First-principles data

Within MACE-MPA-0 (machine-learned potential), LaMn2Ni3 [P6/mmm, #191] is found to have a formation energy of -0.17 eV per atom.

FeSnP2O8 [P21/m] was studied in PBE+U, where its formation energy equals -2.39 eV per atom.

ThIrGa [P-62m, #189] was studied in DFT-LDA (remark: doubtful: it includes the strain energy of another functional's geometry), where its formation energy equals -0.91 eV per atom.

Within MACE-MPA-0+D3(BJ) (machine-learned potential), MgZn2O3 [Cm, #8] (ordering with Cm symmetry, 44% of pairs unlike) is found to have a formation energy of -2.00 eV per atom.

Within SevenNet-l3i5 (machine-learned potential), RuPdNi2Si4 [Pm, #6] (remark: doubtful: it relaxed to a cell whose proportions differ from the given one's by over 8%) is found to have a formation energy of -0.55 eV per atom.

Within PBE+U, Na2Fe3TaO8 [C2/m, #12] is found to have a formation energy of -2.15 eV per atom.

GaAl2P3 [Cm, #8] was studied in optB88-vdW (remark: doubtful: it includes the strain energy of another functional's geometry), where its formation energy equals -0.63 eV per atom.

Ni2TaSi [P4mm, #99] was studied in r²SCAN (remark: doubtful: it includes the strain energy of another functional's geometry), where its formation energy equals -0.27 eV per atom.

SnPb2SiO8 [Cmm2, #35] was studied in GGA-PBEsol, where its formation energy equals -1.48 eV per atom.

Within PBE+D3, SiS2 (silicon disulfide) [C2, #5] is found to have a formation energy of -0.56 eV per atom. In experiments on SiS2 (Ibam), the formation enthalpy is -250.6 kJ/mol (298 K).

Within PET-MAD-S 1.6 (machine-learned potential), CsCl-type indium monotelluride is found to have a formation energy of -0.12 eV per atom. Measurements on InTe (I4/mcm) find a formation enthalpy of -71.2 kJ/mol (298.15 K, direct synthesis in a calorimetric bomb).

Cd5Mg3Te8 [Cm, #8] was studied in PET-OMAD-S (machine-learned potential), where its formation energy equals -0.54 eV per atom.